First-principles data

Compound  Symmetry  System  measured  Method  Remark  Result
La3Pt3Bi4  No. 220  neutral antisite Pt on the Bi sublattice (Pt_Bi), 40-site supercell  -  r2SCAN  -  mean outward displacement of first-shell atoms from the defect site 0.013 Å; maximum host-atom displacement Δr_max 0.155 Å
TiO2 (titania)  No. 62  (001) slab, slab thickness = 9.0 Å  bulk TiO2 (anatase, I41/amd): band gap 3.2 eV  PBEsol  -  theoretical bandgap 2.65 eV
InAl4GaN6  Cm  -  -  PBEsol  -  one-third of the trace of the high-frequency dielectric tensor 5.248
CoNiAl2(100) slab  No. 139  slab thickness = 10.1 Å  -  PBE  -  surface energy γ 1.73 J/m2
ordered GaP0.6As0.4(11-20) slab  No. 160  slab thickness = 7.9 Å  -  r2SCAN  -  surface energy γ 0.80 J/m2
BaSiN2(001) slab  No. 64  slab thickness = 3.8 Å  -  HSE06@PBE  -  VBM depth below vacuum 3.57 eV
ordered In0.5Sc0.5N(010) slab  No. 33  slab thickness = 10.6 Å  -  PBEsol  -  E_vac − E_CBM 2.90 eV
ScAlN2  P4/mmm  (110) surface, 19.3 Å film  -  HSE06  -  VBM depth below vacuum 4.24 eV
TiNbCo4  No. 216  neutral H interstitial defect (H_i), 24-atom supercell, referenced to the pure elements  -  r2SCAN  doubtful: it includes the strain energy of another functional's geometry  energy of formation 0.28 eV
Ag3Cr3Se2STe3  No. 8  -  -  PBEsol  -  largest single-site spin moment (m_max) 2.702 μ_B
PbHgSeTe  No. 186  nanosheet, 2 layers thick  -  LAK  doubtful  E_vac − E_CBM 5.43 eV
Ga2AlPAs2(100) slab  No. 119  slab thickness = 5.9 Å  -  HSE06@PBE  -  E_vac − E_CBM 4.76 eV
ordered WS0.5Se1.5  No. 156  neutral H interstitial defect (H_i), 24-atom supercell, referenced to the pure elements  -  PBE+D3(BJ)  -  energy of formation 1.04 eV
Ta2O5 (tantala)  No. 65  (100) slab, slab thickness = 5.8 Å  Ta2O5 (phase not stated): electron affinity 3.3 eV  HSE06@PBE  -  E_vac − E_CBM 3.18 eV
Zn3O2S(100) slab  No. 44  slab thickness = 6.9 Å  -  PBE+D3+U  -  VBM depth below vacuum 6.23 eV
InGa5Te5Se  No. 8  -  -  MACE-MPA-0+D3(BJ) (machine-learned potential)  -  minimum optical phonon frequency ω_min at the Γ point (imaginary modes negative) 35.03 cm⁻¹
SrCd  Pm-3m  neutral N interstitial, 32-atom cell  -  PBE+D3(BJ)  -  average DOS within approximately ±0.4 eV of the Fermi level 0.701 states/eV per atom
2H-CuScO2  P63/mmc  (11-20) surface, 6.4 Å film  -  PBE  -  E_vac − E_CBM 1.80 eV
ordered SnS1.5Se0.5  No. 8  nanosheet, 2 layers thick  -  LDA  -  orientationally averaged effective hole mass (harmonic average) 0.426 m₀
NiMn(10-10) slab  No. 166  slab thickness = 7.7 Å  -  RPBE  doubtful  work function Φ 4.43 eV
ZrMoTe8  No. 89  -  -  PET-OMAD-S (machine-learned potential)  -  cell volume per atom 29.0 Å³ per atom
Ga5AlSb6  No. 1  Si substitutional on Ga (Si_Ga) (site 5 of 5), on 1 of 10 sublattice sites  -  PET-OMat-S (machine-learned potential)  -  substitutional energy 1.03 eV
Ga2Al4SbPAs4  C222  -  -  PBE  -  mean Sb–neighbor distance (4 nearest neighbors) 2.636 Å
ordered SnS1.25Te0.25Se0.5  No. 8  -  -  PBE  -  transverse acoustic velocity vT in polycrystalline form 2.044 km/s; elastic-constant Debye temperature TD 225.9 K
ordered Sn0.125Ge0.125Si0.75  No. 8  -  -  GFN1-xTB (tight binding)  -  cell volume per atom 23.2 Å³ per atom
ordered In0.75Ga0.25N(11-20) slab  No. 160  slab thickness = 8.6 Å  -  HSE06  -  VBM depth below vacuum 5.78 eV
Mn2GaSi(100) slab  No. 31  slab thickness = 5.8 Å  -  PBE  -  electron spin polarization in an energy window around EF -56.16 %; largest single-site spin moment (m_max) 3.192 μ_B
hexagonal germania  -  -  volume 13.54 Å³/atom (298 K, diffraction)  PET-OMat-S (machine-learned potential)  -  cell volume per atom 14.4 Å³ per atom
TiTaSi4  No. 22  -  -  PET-MAD-S 1.6 (machine-learned potential)  -  cell volume per atom 14.1 Å³ per atom
SnGe  P63mc  -  -  PET-OMat-S (machine-learned potential)  -  cell volume per atom 30.1 Å³ per atom
PtS2  -  sheet, under +2% of biaxial strain in its plane  -  HSE06  -  E_vac − E_CBM 4.36 eV
CoNi2Si6(110) slab  No. 71  slab thickness = 9.3 Å  -  LDA  doubtful  average DOS within approximately ±0.2 eV of the Fermi level 0.172 states/eV per atom